DFT results

PBEsol run on monoclinic Y2TaNbO8 (P2, monoclinic), neutral Nb-on-Y antisite defect (site 2 of 2), 24-atom cell, chemical potentials of the pure elements (remark: doubtful: it includes the strain energy of another functional's geometry) finished: formation energy = 5.53 eV
PBEsol run on monoclinic Mg3Cd5Hg2S2Se8 (Pm, monoclinic) finished: formation energy per atom = -0.69 eV atom⁻¹
PBE run on tetragonal CuIr2S4 (I4_1/amd, tetragonal), neutral C at an interstitial site, 28-site supercell finished: maximum atomic displacement in the host lattice = 1.401 Å
PBEsol run on hexagonal LiMg7 (P-6m2, hexagonal), Si on the Mg site (site 1 of 4), substitution level 1/28 finished: unit cell dimension a = 3.147 Å, c lattice constant = 20.18 Å, mean distance between the dopant and its 12 nearest neighbours = 3.095 Å, lattice volume change on a per-atom basis = -1.940 %
PBE run on monoclinic Si4Ge3Sn (Cm, monoclinic), neutral vacancy on the Sn sublattice, 32-atom cell, chemical potentials of the pure elements (remark: doubtful: it includes the strain energy of another functional's geometry) finished: formation energy = 1.71 eV
revTPSS run on stannite Cu2MnSnS4 (I-42m) finished: density of states within about 0.4 eV of the Fermi energy = 0.121 states/eV per atom, spin polarization near EF = 11.23 %, maximum local spin moment = 4.217 μ_B [observed: ordered moment = 4.28 μB (for Mn, at 2 K, by neutron diffraction, on a single crystal)]
HSE06@PBE run on SiH (P-3m1), sheet, 1 layer finished: computed direct gap Eg,dir = 3.203 eV
LDA run on monoclinic TiW6 (110) (C2/m, monoclinic), thickness t = 4.3 Å finished: density of states within about 0.2 eV of the Fermi energy = 1.058 states/eV per atom
AM05 run on bromellite (beryllium oxide) (remark: doubtful: it includes the strain energy of another functional's geometry) finished: formation energy per atom = -2.67 eV atom⁻¹ [observed: formation enthalpy = -598.7 kJ/mol (bromellite, 298 K)]
PBE run on orthorhombic GeSiO4 (100) (Pmn2_1, orthorhombic), thickness t = 5.6 Å finished: computed direct gap Eg,dir = 2.748 eV
PBEsol run on AlGa3As4 (Cm), (010) surface, 6.0 Å film finished: electron affinity = 4.45 eV
PBEsol run on inverse Heusler Mn2RuSi (F-43m), (110) surface, 4.0 Å film finished: slab thickness between the outermost nuclei = 2.317 Å